rhombohedral Rb2KAu3Bi2 (space group R-3m, no. 166), +3% shear strain between [0001] and [11-20] | HSE06 | theoretical smallest direct gap: 1.568 eV | hole mass (harmonic mean over directions): 0.381 m_e | energy relative to the unstrained cell: -0.385 meV/atom | shear stress: 0.190 GPa
FeSbO4 (space group I41md), -2.4% biaxial strain in the (001) plane | HSE03 | theoretical smallest direct gap: 3.086 eV
Ba2SnO2S2 (space group P21/m) | HSE06 | theoretical smallest direct gap: 3.523 eV
triclinic C4H5N3O2 (space group P1, no. 1) | r2SCAN+D3(BJ) | theoretical smallest direct gap: 2.430 eV
Ba3ZrTi2O9 (space group Amm2) | GW (G0W0@r2SCAN) | theoretical smallest direct gap: 3.717 eV
trigonal ZrPt2SSe5 (space group P3m1, no. 156) | HSE06+D3(BJ) | theoretical smallest direct gap: 1.315 eV
monoclinic Sr2Ca2MgCdP4 (space group Cm, no. 8), +2% uniaxial strain along [100] | HSE06 | theoretical smallest direct gap: 2.002 eV
triclinic C18H10Cl2O2S2 (space group P-1, no. 2), -2.4% uniaxial strain along [100] | HSE06+D3(BJ) | theoretical smallest direct gap: 2.003 eV; vs observed: unstrained C18H10Cl2O2S2 (P-1): optical gap = 2.08 eV (295 K, optical spectroscopy)